Relaxed structures from a DFT study of interstitial P in MgAl2O4 (Fd-3m)

They can include metastable forms and reference structures, such as a clean host or a free molecule. Learned potentials proposed many of the starting structures, and made any amorphous part.

A periodic cell (Al24Mg12O48P, charge +5), relaxed in r2SCAN with forces of up to 0.18 eV/Å left:
85
Lattice="-8.0847 -4.0424 4.0424 -4.0424 4.0424 8.0847 -4.0424 8.0847 -4.0424" pbc="T T T"
Al -4.068 6.04 -2.154
Al -6.052 8.03 -2.037
O -5.918 6.136 -1.87
Al -2.031 1.994 -0.097
O -9.998 3.951 -0.12
O -5.959 7.969 -0.141
Al -8.121 4.095 0.031
Al -6.124 6.068 -0.022
O -3.948 1.88 0.092
O -6.235 4.157 0.139
O -7.974 5.993 0.193
O -4.155 6.142 0.246
Mg -11.172 5.016 0.997
Mg -7.068 9.06 1.033
Mg -6.901 1.14 1.061
O -8.19 -0.135 1.891
O -3.916 0.035 1.874
O -10.285 1.936 1.886
O -2.149 2.077 1.862
O -5.809 5.976 1.932
P -4.132 6.064 1.928
Al -4.013 1.858 1.994
Al -6.109 4.057 2.022
O -7.976 4.212 1.953
O -4.097 4.33 2.043
Al -8.279 6.083 2.041
O -5.817 2.223 2.107
O -10.138 6.178 2.137
O -8.257 7.949 2.103
O -12.244 3.876 2.168
Mg -5.073 -1.056 3.027
Mg -9.166 3.027 3.034
O -9.948 -0.134 3.793
O -4.086 2.158 3.847
O -8.186 -1.898 3.9
Al -8.066 0.02 3.915
O -5.913 3.931 3.894
O -8.272 6.174 3.908
O -10.092 7.962 3.899
Al -6.021 2.026 4.008
Al -12.151 4.033 4.022
Al -4.052 4.014 4.032
Al -8.146 8.085 4
O -6.202 0.112 4.096
O -7.949 1.921 4.077
Al -10.144 6.061 4.069
O -6.298 8.244 4.147
O -8.048 10.027 4.085
O -10.269 4.153 4.172
O -12.05 5.863 4.29
Mg -7.082 5.074 4.959
Mg -11.114 9.151 5.021
Mg -10.286 0.212 5.585
O -8.165 0.165 5.89
O -6.141 1.889 5.899
O -3.944 4.216 5.861
O -8.059 8.213 5.931
Al -6.098 -0.012 6.031
Al -7.946 2.051 5.978
O -12.098 3.746 5.994
Al -10.081 4.073 6.015
O -10.301 5.923 6.011
Al -6.188 8.101 6.039
O -10.384 2.097 6.085
O -8.233 3.886 6.1
O -14.044 6.228 6.143
Al -12.147 6.247 6.083
O -5.947 6.15 6.103
O -12.257 8.068 6.188
Mg -5.064 3.07 6.999
Mg -9.118 7.104 7.095
Mg -8.971 -1.116 7.2
O -12.066 1.954 7.779
O -8.237 2.128 7.853
Mg -12.6 3.84 7.882
O -10.074 3.913 7.912
O -12.276 6.029 7.943
Al -8.079 4.03 8.026
O -10.23 0.141 8.062
Al -10.078 2.026 8.061
Al -14.249 6.104 8.058
O -6.164 4.153 8.191
O -10.28 1.933 9.899
Al -10.128 0.03 10.086
Al -12.153 2.011 10.178

A periodic cell (Al24Mg12O48P, charge +1), relaxed in r2SCAN with forces of up to 0.28 eV/Å left:
85
Lattice="-8.0847 -4.0424 4.0424 -4.0424 4.0424 8.0847 -4.0424 8.0847 -4.0424" pbc="T T T"
Al -4.065 6.011 -2.04
Al -6.017 8.097 -2.025
O -5.92 6.203 -1.91
Al -2.045 1.976 -0.068
O -4.122 6.191 -0.115
O -5.893 8.003 -0.123
Al -8 4.051 0.006
Al -6.013 6.096 0.002
O -3.889 1.879 0.097
O -9.942 3.928 0.074
O -6.119 4.189 0.126
O -7.935 5.968 0.133
Mg -11.215 5.172 0.897
Mg -6.991 9.101 1.039
Mg -7.055 1.046 1.057
O -3.869 0.133 1.942
O -10.312 1.855 1.863
O -2.039 1.896 1.886
O -6.105 6.017 1.901
Al -3.912 2.061 1.99
O -5.77 2.213 2.039
Al -5.854 4.138 2.006
O -7.882 4.226 1.999
Al -8.018 6.126 2.028
O -8.217 -0.122 2.138
O -12.084 3.932 2.132
O -3.971 3.986 2.104
O -9.977 6.086 2.105
O -8.223 7.998 2.079
Mg -9.828 3.674 2.304
Mg -5.019 -0.95 3.066
Mg -4.978 7.075 3.067
P -7.885 2.385 3.164
O -8.247 -1.91 3.868
O -10.086 -0.229 3.877
O -4.008 2.167 3.933
O -5.723 4.067 3.91
O -8.182 6.202 3.91
O -10.009 7.978 3.89
Al -3.889 4.111 4.03
Al -8.093 8.092 4.024
Al -8.187 -0.094 4.068
O -6.247 0.194 4.118
Al -5.826 2.14 4.058
Al -12.097 4.053 4.088
Al -10.087 6.085 4.072
O -6.178 8.178 4.116
O -7.996 9.982 4.106
O -10.182 4.175 4.156
O -11.993 5.967 4.183
O -8.702 1.749 4.388
Mg -10.936 1.109 4.983
Mg -7.068 5.007 4.985
Mg -11.08 9.09 5.081
O -6.23 1.951 5.889
O -8.02 8.164 5.914
Al -6.085 0.013 6.04
O -7.966 0.061 5.969
O -11.986 4.176 5.98
O -3.865 4.153 5.987
O -10.185 5.973 5.97
Al -6.096 8.049 6.038
Al -10.076 4.056 6.102
Al -12.089 6.077 6.092
O -5.953 6.13 6.106
Al -14.105 8.111 6.105
Al -8.136 2.013 6.171
O -8.176 3.917 6.179
O -14.006 6.213 6.212
O -12.211 8.001 6.226
O -10.036 2.174 6.332
Mg -5.054 3.03 7.037
Mg -9.086 -1.019 7.117
Mg -9.056 7.062 7.111
O -8.155 2.145 8.035
O -9.946 3.981 8.042
O -12.203 6.19 7.986
Al -8.059 4.049 8.116
Al -14.14 6.017 8.077
O -11.936 1.955 8.244
Al -10.065 2.08 8.176
O -6.134 4.133 8.197
O -10.123 0.149 8.254
O -10.184 1.927 10.084
Al -12.131 2.016 10.085

A periodic cell (Al24Mg12O48P, charge +1), relaxed in r2SCAN with forces of up to 0.46 eV/Å left:
85
Lattice="-8.0847 -4.0424 4.0424 -4.0424 4.0424 8.0847 -4.0424 8.0847 -4.0424" pbc="T T T"
Al -4.107 6.097 -2.159
O -5.996 6.211 -1.931
Al -1.99 1.999 -0.054
O -10.046 3.919 -0.144
O -4.34 6.287 -0.134
O -5.994 8.041 -0.117
Al -8.177 4.047 -0.004
Al -6.248 6.116 -0.037
O -3.906 1.902 0.119
O -6.339 4.175 0.097
O -8.091 5.98 0.102
P -3.704 4.867 0.409
Mg -7.096 1.046 0.972
Mg -11.115 5.042 0.999
Mg -7.133 9.12 1.011
O -3.914 0.148 1.938
O -10.285 1.907 1.903
O -2.121 2.055 1.912
O -8.078 4.16 1.921
O -6.245 5.959 1.876
Al -2.026 0.047 2.035
Al -4.092 2.011 2.008
Al -6.19 4.04 2.014
Al -8.16 6.066 2.016
O -8.172 -0.11 2.071
O -5.997 2.137 2.122
O -4.245 3.925 2.145
O -8.24 7.977 2.105
O -12.25 3.96 2.152
O -10.064 6.184 2.151
Mg -5.1 -0.977 2.991
Mg -5.06 7.042 2.991
Mg -9.156 2.989 3.063
O -8.146 -1.938 3.88
O -9.878 -0.201 3.857
O -4.188 2.16 3.913
O -6 3.949 3.923
O -8.215 6.186 3.904
O -10.032 7.98 3.918
Al -8.04 -0.009 3.965
Al -6.092 2.037 4.032
Al -4.101 4.067 4.046
Al -8.103 8.091 3.984
Al -12.118 4.08 4.096
Al -10.076 6.064 4.09
O -6.18 8.203 4.091
O -8.001 10.024 4.076
O -6.195 0.113 4.162
O -7.977 1.907 4.16
O -10.21 4.147 4.19
O -11.946 5.912 4.246
Mg -7.103 5.091 5.025
Mg -11.123 9.088 5.063
O -8.001 8.208 5.828
Mg -10.174 0.398 5.883
O -3.919 4.143 5.901
O -8.093 0.117 5.966
O -6.183 1.905 5.952
O -12 4.153 5.995
O -10.178 5.98 6.012
Al -6.064 8.073 5.989
Al -6.098 -0.004 6.071
Al -8.03 2.117 6.09
Al -10.078 4.069 6.097
Al -12.101 6.061 6.115
O -14.043 6.18 6.125
O -5.937 6.162 6.12
O -12.274 7.974 6.148
O -8.138 3.988 6.2
O -9.876 2.231 6.277
Mg -5.078 3.074 7.036
Mg -9.055 7.18 7.138
Mg -8.957 -1.172 7.213
O -10.209 0.12 8.027
O -8.138 2.183 8.019
O -9.962 3.981 8.023
Al -14.178 6.058 8.043
O -12.29 6.185 7.977
Al -10.072 2.103 8.115
Al -8.062 4.075 8.1
O -12.006 1.914 8.17
O -6.133 4.187 8.227
O -10.204 1.888 9.961
Al -10.113 -0.012 10.073
Al -12.118 2.024 10.065

A periodic cell (Al24Mg12O48P, charge -1), relaxed in r2SCAN with forces of up to 0.26 eV/Å left:
85
Lattice="-8.0847 -4.0424 4.0424 -4.0424 4.0424 8.0847 -4.0424 8.0847 -4.0424" pbc="T T T"
Al -4.045 6.009 -2.014
Al -6.018 8.07 -2.002
O -5.907 6.179 -1.9
Al -2.072 1.91 -0.072
O -4.104 6.176 -0.091
O -5.896 7.99 -0.097
O -9.964 3.918 0.04
Al -7.987 4.064 0.003
Al -5.996 6.079 0.009
O -3.899 1.828 0.13
O -6.073 4.192 0.079
O -7.904 6.01 0.08
Mg -11.196 5.126 0.957
Mg -7.011 9.066 1.069
Mg -7.155 1.14 1.303
O -7.833 4.279 1.806
O -10.302 1.846 1.882
O -2.053 1.862 1.914
O -6.081 6.017 1.896
O -3.869 0.105 1.986
Al -3.91 2.055 2.009
O -5.708 2.216 2.047
Al -5.878 4.099 1.992
Al -8 6.088 2.013
Al -10.131 8.037 2.045
O -3.929 3.974 2.114
O -8.217 7.958 2.12
O -8.275 -0.219 2.161
O -12.129 3.919 2.158
O -9.957 6.033 2.156
Mg -9.624 3.613 2.466
Mg -5.041 -0.981 3.062
Mg -4.986 7.028 3.121
P -7.982 2.508 3.57
O -8.274 -1.974 3.911
O -10.159 -0.321 3.858
O -5.707 4.044 3.871
O -8.181 6.152 3.93
O -9.992 7.93 3.949
Al -5.888 2.045 4.033
O -4.034 2.122 3.966
Al -3.913 4.07 4.036
Al -8.187 -0.121 4.085
Al -12.116 4.039 4.128
Al -10.097 6.044 4.12
Al -8.088 8.044 4.053
O -6.186 8.151 4.144
O -7.998 9.953 4.13
O -6.23 0.08 4.183
O -10.286 4.181 4.246
O -12.025 5.96 4.243
O -8.825 1.495 4.615
Mg -7.175 4.773 4.93
Mg -10.866 1.1 4.997
Mg -11.076 9.056 5.112
O -8.02 8.146 5.93
O -6.232 1.868 5.973
O -3.895 4.098 6.015
O -12.039 4.17 6.045
O -10.204 5.955 6.029
O -7.924 -0.067 6.087
O -6.016 6.01 6.103
Al -12.107 6.054 6.145
Al -6.116 7.985 6.057
Al -14.136 8.075 6.149
Al -8.164 1.957 6.246
Al -10.134 4.039 6.203
O -14.024 6.177 6.243
O -12.223 7.975 6.239
O -8.247 3.879 6.322
O -10.124 2.189 6.448
Mg -5.076 2.987 7.067
Mg -9.024 7.022 7.135
Mg -9.124 -1.063 7.168
O -12.217 6.182 8.03
O -8.203 2.104 8.117
Al -14.142 6.008 8.117
O -10.02 3.984 8.188
Al -8.117 4.022 8.19
O -6.157 4.078 8.233
O -10.153 0.111 8.301
O -11.974 1.902 8.299
Al -10.123 2.076 8.255
O -10.224 1.879 10.132
Al -12.195 1.95 10.121

A periodic cell (Al24Mg12O48P, charge +5), relaxed in r2SCAN with forces of up to 0.13 eV/Å left:
85
Lattice="-8.0847 -4.0424 4.0424 -4.0424 4.0424 8.0847 -4.0424 8.0847 -4.0424" pbc="T T T"
Al -4.028 6.026 -1.902
Al -6.008 8.126 -1.946
O -5.976 6.166 -1.836
O -5.958 7.971 -0.053
Al -2.002 2.05 0.03
Al -8.037 4.016 0.041
O -10.011 4.114 0.008
Al -5.986 6.103 0.022
O -4.138 6.159 -0.013
O -3.863 1.937 0.087
O -6.192 4.233 0.2
Al -10.237 5.95 0.239
O -8.155 6.014 0.296
Mg -11.973 4.123 0.376
Mg -7.029 0.99 1.029
Mg -7.009 9.137 1.056
O -3.784 0.209 1.816
O -10.211 1.896 1.937
O -2.067 1.952 1.918
Al -3.96 2.084 2.002
O -7.983 4.356 2.005
O -6.348 6.053 1.969
Al -10.066 -0.01 2.055
O -5.915 2.154 2.138
Al -5.994 4.051 2.069
O -9.817 6.11 2.06
P -8.046 6.083 2.094
O -8.128 7.816 2.11
Al -10.116 8.08 2.05
O -8.137 -0.134 2.166
O -12.223 3.886 2.222
O -4.121 3.987 2.159
Mg -4.806 -0.82 2.858
Mg -9.109 3.05 3.052
Mg -4.992 7.087 3.086
O -8.137 6.133 3.782
O -4.122 2.13 3.946
O -9.933 7.939 3.905
O -8.01 -2 4.018
O -9.924 -0.13 3.952
Al -8.075 0.031 4.046
Al -6.026 2.11 4.001
O -5.897 3.987 3.959
O -7.893 1.892 4.101
Al -12.085 4.055 4.094
Al -3.97 4.059 4.068
Al -10.125 6.035 4.108
Al -8.061 8.13 4.095
O -7.972 10.106 4.141
O -6.126 -0.224 4.181
O -10.177 4.172 4.197
O -11.984 5.974 4.198
O -6.182 8.184 4.173
Mg -11.036 1.003 5.076
Mg -7.031 5.091 5.083
Mg -11.068 9.064 5.071
O -6.134 1.793 5.825
O -7.931 0.092 5.944
Al -8.062 2.009 6.04
O -11.98 4.174 6.011
O -10.159 5.976 5.991
O -7.973 8.191 5.957
Al -10.056 4.051 6.094
O -3.875 4.154 6.064
Al -12.081 6.066 6.113
Al -14.076 8.076 6.065
O -9.928 2.14 6.167
O -8.1 3.918 6.175
O -5.878 6.169 6.216
O -14.002 6.212 6.273
O -12.198 8 6.267
Mg -5.19 2.946 6.872
Mg -9.043 -1.003 7.094
Mg -9.088 7.112 7.142
Al -10.019 2.033 8.031
O -8.105 2.136 7.982
O -9.918 3.919 8.012
Al -8.009 4.067 8.05
Al -14.094 6.004 8.144
O -12.231 6.223 8.083
O -5.954 4.165 8.2
O -10.145 0.151 8.259
O -11.913 1.923 8.25
Al -12.093 2.042 10.095
O -10.136 1.907 10.298

A periodic cell (Al24Mg12O48P, charge +5), relaxed in r2SCAN with forces of up to 0.32 eV/Å left:
85
Lattice="-8.0847 -4.0424 4.0424 -4.0424 4.0424 8.0847 -4.0424 8.0847 -4.0424" pbc="T T T"
Al -4.065 6.099 -2.035
Al -6.061 8.093 -2.009
O -5.905 6.174 -1.822
O -9.998 3.897 -0.125
O -5.906 7.948 -0.079
Al -2.048 1.936 -0.035
Al -8.107 4.13 -0.024
Al -6.226 6.096 0.021
O -3.975 1.852 0.103
O -6.193 4.224 0.087
O -8.054 6.018 0.104
Mg -11.086 5.024 1.031
Mg -7.072 9.079 0.989
O -3.951 0.086 1.909
O -2.15 2.005 1.899
O -7.97 4.246 1.88
O -6.185 6.026 1.889
Al -4.113 1.966 1.989
Al -6.068 4.142 1.993
Al -8.123 6.106 2.035
O -8.232 -0.049 2.13
O -6.172 2.092 2.146
O -4.262 3.852 2.122
O -10.039 6.241 2.149
O -8.221 8.043 2.134
Mg -8.247 2.424 2.173
O -12.242 3.95 2.179
O -10.163 1.996 2.37
Mg -5.04 7.095 3.02
Mg -5.131 -0.965 3.052
O -8.216 -1.96 3.91
O -10.037 -0.123 3.926
O -4.148 2.089 3.887
O -5.992 3.898 3.919
O -8.203 6.243 3.936
O -10.007 8.089 3.925
Al -8.123 -0.111 4.027
Al -5.942 2.029 4.043
O -11.792 2.163 3.991
P -10.15 2.329 4.024
Al -4.098 4.032 4.029
Al -10.052 6.231 4.041
Al -8.077 8.144 4.039
O -6.294 0.193 4.133
O -8.483 1.96 4.077
O -10.152 3.928 4.128
Al -12.164 4.107 4.073
O -11.879 5.918 4.179
O -6.134 8.29 4.197
O -7.898 10.068 4.191
Mg -7.13 5.029 5.006
Mg -11.119 9.153 5.097
Mg -10.58 0.211 5.746
O -10.069 2.114 5.733
O -8.112 0.149 5.905
O -6.252 1.944 5.877
O -3.906 4.094 5.899
O -10.147 5.972 5.94
O -11.959 4.197 5.975
O -7.944 8.265 5.95
Al -6.081 0.038 6.054
Al -8.078 2.036 6.075
Al -10.075 4.13 6.09
Al -12.061 6.094 6.072
O -13.976 6.175 6.08
Al -6.102 7.99 6.062
Al -14.15 8.073 6.068
O -8.218 3.894 6.156
O -5.973 6.131 6.157
O -12.235 7.971 6.167
Mg -5.055 3.019 7.053
Mg -9.049 7.154 7.109
Mg -8.948 -1.12 7.156
O -8.261 2.065 7.922
O -9.983 3.789 7.884
Al -14.157 6.073 7.892
O -10.239 0.138 7.975
Al -8.068 3.995 8.067
O -12.252 6.186 8.113
O -12.015 1.911 8.192
Al -10.12 1.986 8.215
O -6.182 4.102 8.219
Mg -11.043 4.849 8.952
O -10.233 1.878 10.021
Al -12.163 1.958 10.099

A periodic cell (Al24Mg12O48P, charge +1), relaxed in r2SCAN with forces of up to 0.35 eV/Å left:
85
Lattice="-8.0847 -4.0424 4.0424 -4.0424 4.0424 8.0847 -4.0424 8.0847 -4.0424" pbc="T T T"
Al -4.103 6.062 -1.851
Al -6.067 8.106 -1.931
O -5.973 6.218 -1.74
O -9.76 4.111 -0.16
Al -7.943 4.109 0.004
O -4.122 6.177 0
O -5.926 8.019 0.004
Al -2.058 2.039 0.06
Al -6.037 6.124 0.116
O -3.969 1.937 0.169
O -6.092 4.194 0.189
O -7.899 6.002 0.17
Mg -11.158 5.027 0.987
Mg -7.016 1.013 1.06
Mg -7.043 9.16 1.101
O -10.29 1.949 1.835
O -3.957 0.123 1.985
O -2.135 1.936 1.961
O -7.929 4.166 1.959
O -6.155 5.968 2.016
Al -8.096 6.088 2.012
O -8.26 -0.1 2.082
Al -4.045 2.02 2.076
Al -6.046 4.064 2.082
O -10.001 6.14 2.073
O -8.233 8.014 2.123
O -5.956 2.165 2.192
O -4.151 3.941 2.207
O -12.236 3.936 2.253
Mg -9.117 3.027 2.989
Mg -5.032 -1.045 3.094
Mg -5.012 7.094 3.087
P -7.824 11.102 3.729
O -8.23 -1.875 3.92
O -10.052 -0.111 3.884
O -8.242 6.228 3.876
O -10.104 7.866 3.879
Al -8.125 0.008 4.034
O -4.146 2.118 3.969
Al -10.115 6.028 3.988
Al -8.206 8.087 4.006
O -6.219 0.09 4.124
O -8.024 1.896 4.131
Al -6.082 1.974 4.053
O -5.934 3.915 4.113
Al -12.11 4.05 4.125
Al -3.992 3.993 4.062
O -6.244 8.26 4.11
O -10.166 4.132 4.179
O -11.959 5.921 4.161
O -8.782 9.886 4.194
Mg -7.21 5.15 4.932
Mg -10.919 9.216 4.984
Mg -11.096 0.982 5.114
O -8.034 0.087 5.93
O -6.241 1.866 5.927
O -10.11 5.93 5.948
O -8.007 8.218 5.935
Al -6.105 -0.03 6.043
O -3.898 3.976 6.045
O -11.949 4.163 6.017
Al -11.97 6.106 6.042
Al -13.905 8.126 6.039
Al -6.114 8.104 6.033
Al -8.122 1.966 6.07
Al -10.061 4.041 6.078
O -13.809 6.224 6.092
O -9.986 2.141 6.205
O -8.069 3.919 6.202
O -5.969 6.042 6.175
O -12.03 8.031 6.15
Mg -5.871 3.678 6.443
Mg -9.053 -1.036 7.129
Mg -9.096 7.099 7.11
O -8.196 2.135 8.001
O -9.979 3.931 7.994
Al -13.913 6.063 8
O -12.097 6.207 7.987
Al -10.086 2.02 8.108
O -10.182 0.113 8.227
Al -8.118 4.05 8.181
O -12.02 1.855 8.272
O -6.261 4.192 8.267
O -10.218 1.91 10.013
Al -12.108 2.06 10.14

A periodic cell (Al24Mg12O48P, charge -3), relaxed in r2SCAN with forces of up to 0.43 eV/Å left:
85
Lattice="-8.0847 -4.0424 4.0424 -4.0424 4.0424 8.0847 -4.0424 8.0847 -4.0424" pbc="T T T"
Al -3.964 5.968 -2.032
O -5.909 6.054 -1.98
Al -6.05 7.962 -2.02
O -9.886 3.893 -0.173
Al -2.021 1.975 -0.057
Al -5.942 5.918 -0.093
O -4.085 6.015 -0.146
O -5.934 7.813 -0.131
Al -7.963 3.995 -0.038
O -6.035 4.021 0.013
O -7.799 5.863 0.043
O -3.905 1.84 0.085
Mg -11.394 4.693 0.712
Mg -6.912 9.059 0.957
Mg -7.05 1.035 1.05
O -7.707 4.007 1.841
O -5.942 5.827 1.777
O -3.91 0.03 1.944
O -2.095 1.807 1.892
O -10.109 1.934 1.908
Al -5.887 3.942 1.944
Al -3.96 1.937 2.035
Al -7.79 6.002 2.019
O -8.139 -0.151 2.113
O -5.823 2.054 2.127
O -12.279 3.788 2.136
O -4.008 3.846 2.126
P -9.989 5.821 2.117
O -8.037 8.033 2.117
Al -10.005 8.092 2.221
Mg -9.108 3.254 2.965
Mg -5.076 6.924 3.093
Mg -5.054 -1.08 3.187
O -11.473 7.903 3.39
O -10.08 -0.224 3.75
O -7.491 6.217 3.8
O -8.234 -1.943 3.88
O -5.821 3.848 3.925
Al -8.133 0.016 3.987
O -7.928 2.037 4.043
Al -6.063 1.979 4.031
O -4.087 2.054 3.958
Al -7.781 7.997 4.013
Al -12.103 3.899 4.071
Al -3.963 3.967 4.057
Al -10.566 6.488 4.126
O -6.243 0.129 4.191
O -9.482 7.984 4.236
O -5.962 8.269 4.158
O -7.833 10.057 4.163
O -10.315 3.83 4.306
O -12.272 5.735 4.267
Mg -11.091 9.029 4.911
Mg -6.989 4.916 5.034
Mg -10.864 0.947 5.063
O -8.733 0.334 5.6
O -10.276 5.927 5.896
O -7.776 8.155 5.934
O -6.25 1.847 5.989
Al -8.207 1.999 6.034
O -3.887 4.082 6.023
Al -14.063 8.037 6.049
Al -10.172 4.016 6.083
O -12.08 4.079 6.076
Al -12.194 5.941 6.114
O -5.895 6.069 6.118
O -12.173 7.908 6.146
O -8.215 3.93 6.168
O -14.034 6.145 6.216
O -10.113 2.203 6.322
Mg -8.986 7.011 6.917
Mg -9.048 -1.003 6.994
Mg -5.042 2.897 7.056
O -8.227 2.194 8
O -9.993 3.981 8.024
O -12.168 6.154 7.972
Al -10.095 2.027 8.138
Al -8.099 4.014 8.089
Al -14.053 6.086 8.115
O -10.201 0.065 8.234
O -6.134 4.08 8.172
O -11.992 1.836 8.254
O -10.187 1.88 10.036
Al -12.109 1.959 10.113
Al -14.054 4.022 10.064

A periodic cell (Al24Mg12O48P, charge +3), relaxed in r2SCAN with forces of up to 0.36 eV/Å left:
85
Lattice="-8.0847 -4.0424 4.0424 -4.0424 4.0424 8.0847 -4.0424 8.0847 -4.0424" pbc="T T T"
Al -4.024 6.086 -1.837
O -5.902 6.21 -1.831
Al -6.029 8.083 -1.822
O -9.833 3.959 -0.075
Al -2.006 2.096 0.015
Al -7.977 4.064 0.038
O -4.129 6.184 0.002
O -5.944 7.994 0.017
O -3.861 1.812 0.099
O -7.918 5.966 0.141
Al -6.031 6.08 0.102
O -6.101 4.165 0.161
Mg -7.041 1.004 1.044
Mg -11.075 5.086 1.062
Mg -7.064 9.156 1.099
O -3.855 0.051 1.888
O -2.099 1.854 1.888
O -10.251 1.955 1.886
Al -4.02 1.981 2.027
Al -6.054 4.044 2.043
O -7.93 4.165 1.967
O -6.156 5.945 2.004
Al -8.089 6.101 2.008
O -8.257 -0.101 2.08
O -5.922 2.129 2.147
O -4.137 3.902 2.141
O -9.998 6.201 2.14
O -8.217 8.017 2.116
O -12.215 3.96 2.304
Mg -9.105 3.052 3.031
Mg -5.02 -1.051 3.055
Mg -5.036 7.087 3.09
O -8.215 -1.843 3.922
O -10.058 -0.103 3.882
O -4.139 2.107 3.929
O -8.266 6.287 3.872
O -10.023 8.016 3.922
Al -8.108 0.016 4.031
Al -6.076 1.921 4.004
Al -4.011 3.981 3.966
Al -10.131 6.102 4.049
Al -8.149 8.133 3.99
O -6.201 0.069 4.106
O -8.009 1.885 4.129
O -5.944 3.909 4.087
O -6.223 8.266 4.139
O -8.094 10.15 4.052
Al -12.099 4.063 4.161
O -10.171 4.165 4.206
O -11.998 5.966 4.219
Mg -7.248 5.222 4.889
Mg -11.094 1.005 5.096
Mg -11.04 9.156 5.074
O -8.033 0.069 5.938
O -6.235 1.841 5.903
O -8 8.265 5.915
O -11.978 4.165 6.036
O -10.134 5.946 5.982
Al -6.104 8.127 6.036
Al -6.082 -0.007 6.057
Al -8.134 1.921 6.063
Mg -6.027 3.68 6.112
Al -10.096 4.045 6.082
Al -12.035 6.079 6.106
Al -13.961 8.082 6.111
O -9.991 2.129 6.216
O -8.052 3.91 6.194
O -4.069 3.946 6.246
O -5.974 6.035 6.163
O -13.969 6.209 6.239
O -12.121 7.994 6.194
Mg -9.084 -1.051 7.118
Mg -9.048 7.088 7.103
P -4.263 3.619 7.874
O -8.209 2.108 7.999
O -9.998 3.902 8
O -12.133 6.183 8.008
Al -10.112 1.98 8.117
Al -8.173 3.982 8.128
O -5.894 3.951 8.069
Al -13.97 6.085 8.116
O -10.25 0.05 8.285
O -12.039 1.811 8.279
O -10.251 1.855 10.039
Al -12.123 2.1 10.132
